DFT results

## hexagonal ordered K$_{0.5}$Li$_{0.5}$Te in #194
PW91 results
volume per atom: 36.1 A^3/atom

## rhombohedral ordered CdS$_{0.6}$Se$_{0.4}$ in #160, +1% biaxial strain in the (0001) plane
DFT (r2SCAN) results
volume per atom: 27.0 A^3/atom

## hexagonal HfFeGe in #189
SevenNet-0 (machine-learned potential) results
volume per atom: 15.3 A^3/atom

## Zr2Ga in I4/mcm
CHGNet 0.3.0 (machine-learned potential) results
volume per atom: 20.7 A^3/atom
experiment: volume = 20.39 Å³/atom (diffraction)

## monoclinic RuPt$_2$NiSi$_4$ in #6
DFT-LDA results
volume per atom: 13.6 A^3/atom

## Cs2Cu2TiSe4 in P42/mcm, -2% biaxial strain in the (001) plane
DFT (PBEsol) results
volume per atom: 25.8 A^3/atom
experiment: unstrained Cs2Cu2TiSe4 (P42/mcm): volume = 27.08 Å³/atom (153 K, diffraction)

## rhombohedral PbSnSSe in #160
DFT (PBEsol) results
volume per atom: 26.0 A^3/atom

## Cu2MnSn in Cmcm, -0.75% biaxial strain in the (100) plane
DFT (r2SCAN) results
volume per atom: 14.9 A^3/atom
experiment: unstrained Cu2MnSn (Fm-3m): volume = 14.72 Å³/atom (diffraction)

## rhombohedral nickel(II) titanate in #161
SevenNet-l3i5 (machine-learned potential) results
volume per atom: 10.4 A^3/atom
experiment: NiTiO3 (R-3): volume = 10.11 Å³/atom (diffraction)

## rhombohedral Zr$_3$Si$_3$N$_8$ in #166
PET-MAD-S 1.6+D3(BJ) (machine-learned potential) results
volume per atom: 10.8 A^3/atom

## monoclinic MoSSe in #8
PET-OMAD-S+D3(BJ) (machine-learned potential) results
volume per atom: 17.5 A^3/atom

## monoclinic ordered TaTiSi$_{1.5}$Ge$_{0.5}$ in #6
DFT (PBE) results
volume per atom: 15.8 A^3/atom

## In2Al4N5P in P3m1, +0.5% biaxial strain in the (0001) plane
DFT (PBEsol) results
volume per atom: 13.5 A^3/atom

## Fe2CoAu in P4/mmm, -1.5% biaxial strain in the (110) plane
EAM (force field) results
volume per atom: 12.2 A^3/atom

## TiNi2In in Fm-3m
DFT (r2SCAN) results
volume per atom: 14.0 A^3/atom

## orthorhombic LiTiWO$_5$ in #38, -0.75% uniaxial strain along [001]
DFT (PBEsol) results
volume per atom: 11.6 A^3/atom

## tetragonal ordered PbHf$_{0.5}$Ti$_{0.5}$O$_3$ in #99, started as P4mm
MACE-MPA-0 (machine-learned potential) results
volume per atom: 14.0 A^3/atom

## orthorhombic ordered Cs$_{0.5}$Li$_{0.5}$TaO$_3$ in #25
DFT (PBEsol) results
volume per atom: 17.8 A^3/atom

## monoclinic NiZnGa$_4$ in #12
DFT (PBEsol) results
volume per atom: 16.2 A^3/atom

## Ca2TiSiO6 in Fm-3m
DFT (PBEsol) results
volume per atom: 10.1 A^3/atom
experiment: volume = 10.17 Å³/atom (diffraction)

## cubic BZO, +1% biaxial strain in the (111) plane
MACE-MPA-0 (machine-learned potential) results
volume per atom: 15.6 A^3/atom
experiment: unstrained BaZrO3 (Pm-3m): volume = 14.73 Å³/atom (diffraction)

## hexagonal CaMgGeSe$_3$ in #174
PET-OMat-S (machine-learned potential) results
volume per atom: 26.3 A^3/atom

## monoclinic W$_2$MoS$_6$ in #8, +1.2% biaxial strain in the (001) plane
CHGNet 0.3.0+D3(BJ) (machine-learned potential) results
volume per atom: 17.9 A^3/atom

## tetragonal Fe$_2$Co$_3$Ni$_3$ in #99
EAM (force field) results
volume per atom: 11.2 A^3/atom